First-principles data

formula; space group; case; theory; remark; result; experiment
La2AuSi; Pmmm; -; r2SCAN+SOC; -; enthalpy of formation -0.73 eV atom⁻¹; -
Ag3Al2GaLi3Sc3; Imm2; -; DFT (r2SCAN); -; mean bond length at the Ga site for 8-fold coordination 2.791 Å; -
Ti3C2Ge; P63/mmc; -0.8% biaxial strain in the (0001) plane; optB88-vdW; -; average DOS within approximately ±0.4 eV of the Fermi level 0.332 states/eV per atom; -
CdMg5S4Te2; P3m1; -; DFT (PBEsol); -; "direction-averaged hole mass mh (harmonic mean) 0.474 m0; isotropic shear modulus μ (Hill approximation) 13.96 GPa; E_Hill 38.19 GPa; C11 70.44 GPa; C12 39.71 GPa"; -
Mg2O3Zn; Immm; under uniaxial strain of +1.6% in the [001] direction, other dimensions fixed; LMBJ; -; theoretical Eg (direct) 5.513 eV; -
SSe2TeZn4; I-42m; under uniaxial strain of -1% in the [001] direction; DFT (PBEsol); without LO-TO splitting; maximum zone-center phonon frequency (no LO-TO splitting) 298 cm⁻¹; -
AuBi2O6Ru; R3; -; DFT (r2SCAN); -; net magnetic moment μ 0.30 Bohr magnetons per atom; -
IrMgMoRu; F-43m; in the MgTaRuIr lattice; DFT (r2SCAN); -; theoretical E_gap 0.00 eV; -
BeCd3S2Se2; R3m; -; hybrid DFT (HSE06); -; enthalpy of formation -0.76 eV atom⁻¹; -
Hf3Ir6Mg2Mn; Immm; -; DFT (PBEsol); -; net magnetic moment μ 0.41 Bohr magnetons per atom; -
AlGa2P2Sb; I-4m2; pressure: 4.5 GPa; DFT (r2SCAN); -; mean atomic volume 21.7 Å^3/atom; -
CHgN2; P2_1/c; -; r2SCAN+rVV10; -; "length of lattice vector a 5.484 Å; unit cell dimension b 6.995 Å; lattice parameter c 6.722 Å; density ρ 6.653 g cm⁻³; nearest-neighbor distance averaged over all atoms 1.435 Å; β angle of the conventional unit cell 111.3 °"; a = 5.552 Å (diffraction by Liu et al., on the paper's own axes)